Simulation summary

Within DFT-PBEsol, Cd4Zn4S7Se [P3m1] (cell parameters taken from Mg4Zn4S7Se) (remark: without LO-TO splitting) is found to have a maximum zone-center phonon frequency (no LO-TO splitting) of 357 cm^-1. Within r²SCAN+D3(BJ), NiAgC4N4 [Cmcm] is found to have an E_f of 0.5 eV atom⁻¹. Ti3S5Se [Cm] was studied in DFT (LDA) (remark: doubtful: it includes the strain energy of another functional's geometry), where its E_f equals -1.4 eV atom⁻¹. Within MACE-MPA-0 (machine-learned potential), Zr3ScAg4 [I4mm] is found to have an atomic volume of 20 A^3/atom. BiAsSeTe2 [R-3m] was studied in r²SCAN+rVV10, where its harmonic average of the effective mass of holes over crystal directions equals 0.204 m_0. Within AM05, Sr2CdO3 [Immm] (remark: doubtful: it includes the strain energy of another functional's geometry) is found to have an E_f of -2.1 eV atom⁻¹. Within PET-OMAD-S (machine-learned potential), Ga2Se2Te [Immm] is found to have an atomic volume of 24 A^3/atom. Experimentally, Ga2Se2Te (I41md) has a volume of 28.26 Å³/atom (diffraction). Within r²SCAN+rVV10, Na2TeBr3Cl3 [Cm] is found to have a CBM effective mass of 1.11 m_0. GaTeH [P1] was studied in HSE06+D3(BJ), where its computed bandgap equals 1.9 eV. ordered BeSe0.5Te0.5 [P-4m2] was studied in MACE-MPA-0 (machine-learned potential), where its atomic volume equals 20 A^3/atom. CsAsTe2 [R3m] was studied in DFT-PBEsol, where its elastic tensor component C33 equals 60.74 GPa, its elastic tensor component C44 equals 18.74 GPa, its VRH Poisson's ratio equals 0.268, its longitudinal wave speed c_L in a polycrystal equals 3.119 km/s, its aggregate shear-wave velocity V_S equals 1.756 km/s and its θ_D from elastic constants equals 179.0 K. Within DFT (LDA), Ti2AlAg [P4/mmm] is found to have an E_f of -0.2 eV atom⁻¹. Zr4AuIn3 [P4/mmm] was studied in DFT-PBEsol, where its elastic tensor component C33 equals 161.2 GPa, its elastic tensor component C44 equals 87.08 GPa, its VRH Poisson's ratio equals 0.293, its longitudinal wave speed c_L in a polycrystal equals 4.493 km/s, its aggregate shear-wave velocity V_S equals 2.430 km/s and its θ_D from elastic constants equals 294.4 K. Rb2MoO2S2 [C2/c] was studied in DFT-PBEsol, where its wavenumber of the lowest-lying optical phonon at the Brillouin zone centre (negative if imaginary) equals 31.93 cm^-1. Within rev-vdW-DF2, 1T-HfS2 [P-3m1] (+0.75% (0001) biaxial strain) is found to have a strain energy per atom of 1.149 meV/atom and a mean in-plane stress (negative in compression) of 1.229 GPa. GeTi3C3Sn [Amm2] was studied in DFT-r2SCAN, where its density of states within about 0.2 eV of the Fermi energy equals 0.390 states/eV per atom. MgHg2S3 [Cmc21] was studied in Hartree-Fock, where its computed bandgap equals 8.0 eV. Within PET-OMat-S (machine-learned potential), GaAl2As2Bi [Cm] is found to have an E_f of -0.2 eV atom⁻¹. Within DFT-PBEsol, LaRuNAs [P4/nmm] is found to have a wavenumber of the lowest-lying optical phonon at the Brillouin zone centre (negative if imaginary) of 84.51 cm^-1. Within DFT-r2SCAN, L21 ScCu2In (+1% (001) biaxial strain) is found to have a mass per unit volume of 7.338 g/cm3, a mean nearest-neighbor separation of 2.763 angstrom, a shortest bond length from In to its first coordination sphere of 2.763 angstrom, a maximum first-shell In–neighbour separation r_max of 2.763 angstrom and an ε_⊥ (normal to the (001) plane) of -1.121 %. Sn3Ge2S10 [P-3m1] (-2.4% biaxial strain in the (0001) plane, other dimensions held) was studied in rev-vdW-DF2, where its strain energy per atom equals 13.51 meV/atom and its mean in-plane stress (negative in compression) equals -4.375 GPa. Within optB86b-vdW, Sr2AuBiO6 [C2/m] is found to have a computed direct band gap of 1.585 eV. Within DFT-HSE06, CsRbS [R-3m] is found to have a computed direct band gap of 3.129 eV. Within DFT (LDA), Cu5In [P2/m] is found to have a density of states within about 0.4 eV of the Fermi energy of 0.318 states/eV per atom. Within DFT-PBEsol, SrLi2SiTe4 [I-42m] (+2.4% biaxial strain in the (001) plane, other dimensions held) is found to have a wavenumber of the lowest-lying optical phonon at the Brillouin zone centre (negative if imaginary) of 47.27 cm^-1. Na2ThAs2 [P-3m1] was studied in PBEsol+D4+SOC (remark: doubtful), where its harmonic average of the effective mass of holes over crystal directions equals 0.433 m_0. Within DFT-PBEsol, BaPt2Al2 [I4/mmm] (on the lattice of BaPt2Zn2) is found to have an electron-phonon resistivity at 300 K of 18 μΩ cm. ZrIrPtAu [Pmmm] was studied in DFT-PBEsol, where its E_f equals -0.7 eV atom⁻¹. Fe6InSi [P4/mmm] was studied in SOGGA11, where its density of states within about 0.2 eV of the Fermi energy equals 0.948 states/eV per atom, its spin polarization ratio near the Fermi energy equals -39.38 % and its max. atomic spin moment m_s equals 2.581 μB. TiIrPtNi [Pmmm] was studied in DFT-r2SCAN, where its lattice constant a equals 3.662 angstrom, its unit-cell edge length b equals 3.813 angstrom, its c-axis lattice parameter equals 3.904 angstrom, its mass per unit volume equals 15.04 g/cm3 and its mean nearest-neighbor separation equals 2.643 angstrom. Within GLLB-SC, ordered Mg0.5Zn0.5O [R3m] is found to have a CBM effective mass of 0.33 m_0. Within GFN1-xTB (tight binding), SnSiGe2 [R3m] (+3% biaxial strain in the (0001) plane, other dimensions held) is found to have a strain energy per atom of 19.21 meV/atom and a mean in-plane stress (negative in compression) of 3.672 GPa.